Simulation summary

r2SCAN+rVV10 predicts that silver zinc tin sulfide (Ag₂ZnSnS₄) (space group I-42m) has a volume per atom of 22.6 Å^3/atom. r2SCAN+U gives silver vanadium oxide (AgV₂O₆) (space group P-1) a volume per atom of 11.6 Å^3/atom. HSE06+D3 predicts that lanthanum fluoride (LaF₃) (space group P6₃/mmc) has a volume per atom of 13.5 Å^3/atom. Measurements on it find a volume of 13.70 Å³/atom (diffraction). r2SCAN meta-GGA gives the Th-Cu-Al compound ThCu₆Al₆ (space group Immm) a volume per atom of 14.7 Å^3/atom. r2SCAN meta-GGA predicts that Ca3Al2O6 (space group R-3) has a volume per atom of 13.7 Å^3/atom. Measurements on Ca3Al2O6 (Pm-3m) find a volume of 13.43 Å³/atom (diffraction). r2SCAN+rVV10 gives the Y-Cu-In compound Y₃Cu₂In₃ (space group P-62m) a volume per atom of 22.6 Å^3/atom. r2SCAN meta-GGA predicts that barium uranium nitride (Ba₂UN₃) (space group Cmme) has a volume per atom of 21.3 Å^3/atom. r2SCAN meta-GGA gives yttrium copper tungsten oxide (YCuW₂O₈) (space group P2/c) a volume per atom of 12.2 Å^3/atom. Experiment gives it a volume of 12.21 Å³/atom (diffraction). r2SCAN meta-GGA predicts that terbium lead nitride (Tb₂PbN) (space group P6₃/mmc) has a volume per atom of 21.5 Å^3/atom. r2SCAN meta-GGA predicts that the La-Co-Pb compound La₉Co₂Pb₃ (space group P-3m1) has a volume per atom of 31.1 Å^3/atom. r2SCAN meta-GGA predicts that La3SiN (space group Pnma) has a volume per atom of 25.3 Å^3/atom. r2SCAN meta-GGA gives W (space group Pm-3n) a volume per atom of 16.1 Å^3/atom. Experimentally, it has a volume of 16.42 Å³/atom (diffraction). r2SCAN+rVV10 gives the Zr-Co-In compound Zr₄Co₂In₅ (space group P2/m) a volume per atom of 20.0 Å^3/atom. r2SCAN meta-GGA predicts that the Ca-Ag-Ga compound Ca₃Ag₄Ga₄ (space group Immm) (non-spin-polarized) has a volume per atom of 21.2 Å^3/atom. r2SCAN+rVV10 predicts that zirconium bismuth telluride (Zr₃BiTe) (space group P2₁/m) has a volume per atom of 24.6 Å^3/atom. r2SCAN+U predicts that lithium uranium oxide (Li₃UO₄) (space group I4/mmm) has a volume per atom of 10.5 Å^3/atom.